Computed values

compound & space group & system & functional & remark & result & experiment \\
\hline
Cu3VO6 & Cmc21 & - & r²SCAN & - & G 33 GPa; modulus of elasticity 83 GPa & - \\
trigonal BaZn$_2$As$_2$ & No. 164 & - & HSE06 & - & computed direct gap E$_g$^dir 1.03 eV; computed band-gap energy (incl. SOC) 0.83 eV & BaZn2As2 (tetragonal ThCr2Si2-type (beta), I4/mmm): band gap 0.23 eV (ceramic, four-probe dc conductivity) \\
orthorhombic NaInSn$_2$ & No. 19 & - & HSE06 & - & computed band gap 0.56 eV & - \\
monoclinic Tb(SeO$_3$)F & No. 11 & (100) face & band alignment (HSE06, as a correction to r2SCAN) & about 0.5 eV less on a face of like energy; 4f levels left out & CBO with respect to cubic SiC (HSE06) 1.85 eV & - \\
AlB2-type niobium diboride & No. 191 & - & r²SCAN & - & ρ 6.87 g cm⁻³; decomposition energy (negative if stable) 1 meV per atom; total density of states (TDOS) at E$_F$ 0.33 per eV per atom & density 6.98 g/cm³ (hexagonal) \\
orthorhombic Al$_2$CTe & No. 33 & - & HSE06 & - & computed direct gap E$_g$^dir 2.24 eV; computed band-gap energy (incl. SOC) 2.12 eV & - \\
hexagonal ScFe$_6$Ge$_6$ & No. 191 & (0001) face & r²SCAN & - & γ$_{surf}$ 1.38 J m⁻² & - \\
orthorhombic Mg$_2$WO$_5$ & No. 63 & (010) face & the study of adsorption in HSE06+D4 (starting from r2SCAN's structures) & - & adsorption energy of hydrogen from HSE06 with the D4 dispersion correction -0.017 eV & - \\
orthorhombic Cd$_3$ZnS$_4$ & No. 31 & - & r²SCAN & - & ρ 4.63 g cm⁻³; decomposition energy (negative if stable) 5 meV per atom; atomisation energy per atom 2.91 eV atom⁻¹ & - \\
monoclinic Ba$_2$Ca(BO$_3$)$_2$ & No. 12 & - & HSE06 & - & computed direct gap E$_g$^dir 5.90 eV & - \\
perovskite CaNbO$_3$ & - & (111) face & PBEsol & - & γ$_{surf}$ 1.44 J m⁻² & - \\
tetragonal OsIn$_3$ & No. 136 & (111) face & r2SCAN+rVV10 & - & γ$_{surf}$ 1.29 J m⁻² & - \\